Task: estimate the DFT (PBE) result for vacancy-ordered double perovskite cesium chlorostannate (space group Fm-3m).
Answer: density 3.206 g/cm³, mean distance to the nearest neighbour 2.772 Å, lattice constant a 10.73 Å and mean distance from Cl to its nearest neighbour 2.478 Å
Experiment gives Cs2SnCl6 (Fm-3m) a = 10.355 Å (powder, diffraction).

Q: What does DFT (PBEsol) give for AgAuHg2Te2I2 (space group Pmc21)?
A: The density is 7.745 g/cm³, the mean distance to the nearest neighbour is 2.721 Å, the lattice constant a is 4.854 Å, the lattice constant b is 10.70 Å, the lattice constant c is 10.03 Å and the mean distance from Ag to its 5 nearest neighbours is 2.833 Å.

Task: estimate the DFT (PBEsol) result for tetragonal SrPbTi2O6 (space group I-42m).
Answer: density 6.770 g/cm³, mean distance to the nearest neighbour 2.097 Å, lattice constant a 5.518 Å, lattice constant c 7.840 Å, mean distance from Sr to its 12 nearest neighbours 2.765 Å and mean distance from Pb to its 12 nearest neighbours 2.765 Å

Task: estimate the DFT (PBE) result for orthorhombic V2TaNbO8 (space group Immm).
Answer: density 6.214 g/cm³, mean distance to the nearest neighbour 2.001 Å, lattice constant a 6.040 Å, lattice constant b 6.620 Å, lattice constant c 6.734 Å and mean distance from Nb to its 6 nearest neighbours 2.012 Å

Task: estimate the DFT (PBEsol) result for tetragonal Ca4OF6 (space group P42/nmc).
Answer: density 3.069 g/cm³, mean distance to the nearest neighbour 2.278 Å, lattice constant a 7.597 Å, lattice constant c 5.443 Å and mean distance from Ca to its 7 nearest neighbours 2.336 Å

Task: estimate the r2SCAN meta-GGA result for orthorhombic CdZnSiO4 (space group Imma).
Answer: density 5.931 g/cm³, mean distance to the nearest neighbour 1.810 Å, lattice constant a 5.915 Å, lattice constant b 6.100 Å, lattice constant c 8.375 Å and mean distance from Cd to its 6 nearest neighbours 2.264 Å

Task: estimate the DFT (PBEsol) result for Ge2SnN4 (space group Pm).
Answer: density 5.557 g/cm³, mean distance to the nearest neighbour 1.875 Å, lattice constant a 8.231 Å, lattice constant b 3.197 Å, lattice constant c 8.266 Å and β of the conventional cell 118.4 °

Task: estimate the DFT (PBEsol) result for monoclinic HfSnGeSi3N8 (space group Pm).
Answer: density 5.381 g/cm³, mean distance to the nearest neighbour 1.798 Å, lattice constant a 7.823 Å, lattice constant b 3.103 Å, lattice constant c 7.949 Å and β of the conventional cell 115.1 °

Task: estimate the r2SCAN meta-GGA result for monoclinic Ga6P3SbAs2 (space group Pm).
Answer: density 4.843 g/cm³, mean distance to the nearest neighbour 2.399 Å, lattice constant a 6.908 Å, lattice constant b 3.984 Å, lattice constant c 9.753 Å and β of the conventional cell 90.01 °

Q: What does r2SCAN meta-GGA give for monoclinic Na3BSe2S (space group Cc)?
A: The density is 2.839 g/cm³, the mean distance to the nearest neighbour is 2.307 Å, the lattice constant a is 12.10 Å, the lattice constant b is 6.853 Å, the lattice constant c is 8.620 Å and the β of the conventional cell is 118.0 °.

Q: What does DFT (PBE) give for monoclinic lithium aluminum diselenide (space group Cm)?
A: The density is 3.347 g/cm³, the mean distance to the nearest neighbour is 2.382 Å and the mean distance from Se to its 4 nearest neighbours is 2.496 Å.

Q: What does DFT (PBEsol) give for monoclinic SrPbZrNbO6 (space group P2/m)?
A: The density is 7.142 g/cm³, the mean distance to the nearest neighbour is 2.148 Å, the lattice constant a is 5.668 Å, the lattice constant b is 4.122 Å, the lattice constant c is 5.721 Å and the β of the conventional cell is 90.43 °.

Task: estimate the DFT (PBEsol) result for rhombohedral TiSnSi8C10 (space group R3m).
Answer: density 3.817 g/cm³, mean distance to the nearest neighbour 1.901 Å, lattice constant a 3.150 Å, lattice constant c 77.67 Å, mean distance from Sn to its 4 nearest neighbours 2.081 Å and mean distance from Ti to its 4 nearest neighbours 2.002 Å

Task: estimate the rVV10 result for monoclinic ZrMoW2Te8 (space group Pm).
Answer: density 7.979 g/cm³, mean distance to the nearest neighbour 2.807 Å, lattice constant a 6.622 Å, lattice constant b 3.597 Å, lattice constant c 13.79 Å and β of the conventional cell 93.24 °

Q: What does r2SCAN meta-GGA give for orthorhombic AlIn2GaAs2P2 (space group Cmm2)?
A: The density is 4.624 g/cm³, the mean distance to the nearest neighbour is 2.455 Å, the lattice constant a is 8.132 Å, the lattice constant b is 8.184 Å, the lattice constant c is 5.808 Å and the mean distance from As to its 4 nearest neighbours is 2.534 Å.

Q: What does r2SCAN meta-GGA give for monoclinic Cd6ZnHg3Se2Te8 (space group C2)?
A: The density is 6.287 g/cm³, the mean distance to the nearest neighbour is 2.745 Å, the lattice constant a is 6.448 Å, the lattice constant b is 32.02 Å, the lattice constant c is 6.447 Å and the β of the conventional cell is 90.01 °.